DFT results

crystal & symmetry & measured & method & remark & volume [Å³/atom] \\
\hline
rock salt EuS & - & volume = 26.58 Å³/atom (diffraction) & LDA & - & 22.6 \\
rock-salt AgBr & Fm-3m & volume = 24.07 Å³/atom (diffraction) & PBE0 & - & 24.7 \\
alpha-WSi2 & - & volume = 13.48 Å³/atom (diffraction) & revPBE & - & 13.8 \\
YAG (Y3Al5O12) & - & volume = 10.80 Å³/atom (293 K, diffraction) & r2SCANh & - & 10.8 \\
rhombohedral B6P & R-3m & - & HSE & - & 8.6 \\
rock-salt EuTe & Fm-3m & volume = 35.68 Å³/atom (diffraction) & BEEF-vdW & - & 36.9 \\
hexagonal RbSc(SeO3)2 & P63mc & volume = 16.57 Å³/atom (298 K, diffraction) & revTPSS & - & 17.3 \\
MoI2 & Cmce & volume = 34.64 Å³/atom (diffraction) & revPBE & it relaxed far from the starting structure & 46.9 \\